Calculated properties

RuCo [Pm], +0.75% biaxial strain parallel to (001) by SevenNet-l3i5 (machine-learned potential) => E_strain 1.731 meV per atom, average of the two in-plane principal stresses (tension taken as positive) 2.912 GPa
Cu2PbGeSe4 [I-4] by PET-OMAD-S (machine-learned potential) => E_f -0.19 eV per atom
trigonal selenium, +1% biaxial strain parallel to (0001) by LAK => conduction-band effective mass 0.27 mₑ
WZ indium phosphide, +4.5% axial strain along [0001] at fixed cross-section by DFT-r2SCAN => lowest q = 0 optical phonon frequency ν_opt (minus sign if imaginary) 58.56 1/cm
ordered Si0.5Ge0.5 [R-3m], +1% biaxial strain parallel to (0001) by Tersoff (force field) => lowest q = 0 optical phonon frequency ν_opt (minus sign if imaginary) 140.1 1/cm
Ga3AlP2As2 [Cm], -0.75% uniaxial strain along [001] by PET-OMat-S+D3(BJ) (machine-learned potential) => volume 21.4 Å³/atom
CsHgBr3 [Pm-3m], at 0.5 GPa by r2SCAN+D3(BJ) => mean density of states in a window of roughly ±0.2 eV centred on EF 0.087 states/eV per atom
NbWS4 [Cm], -4.5% axial strain along [010] at fixed cross-section by rev-vdW-DF2 => theoretical E_gap 0.00 eV
cubic perovskite LAO, +2% biaxial strain parallel to (111) by DFT-r2SCAN (remark: without LO-TO splitting) => ω_max(Γ) 633 1/cm
CuNiRh4S8 [F-43m] by PW91 => theoretical E_gap 0.00 eV
Ge2Si [I-4m2], -1% biaxial strain in the (001) plane by Tersoff (force field) => E_strain 2.121 meV per atom, average of the two in-plane principal stresses (tension taken as positive) -1.580 GPa
AuSn2Sb2 [Aea2], +2% biaxial strain parallel to (001) by DFT-PBEsol => average of the two in-plane principal stresses (tension taken as positive) 1.574 GPa
tantalum carbide [P6_3mc] by PET-OMAD-S (machine-learned potential) => volume 13.8 Å³/atom [experiment: TaC (Fm-3m): volume = 11.04 Å³/atom (diffraction)]
Mg2Zn4S3Te3 [P3m1] by DFT (LDA) => directional harmonic mean hole mass ⟨1/mh*⟩⁻¹ 0.294 mₑ
Ga6P5As [C222] by DFT (LDA) => directional harmonic mean hole mass ⟨1/mh*⟩⁻¹ 0.179 mₑ
magnesium chromite [Fd-3m], lattice fixed to that of MgTi2O4 by DFT-PBE => net magnetization 0.86 Bohr magnetons per atom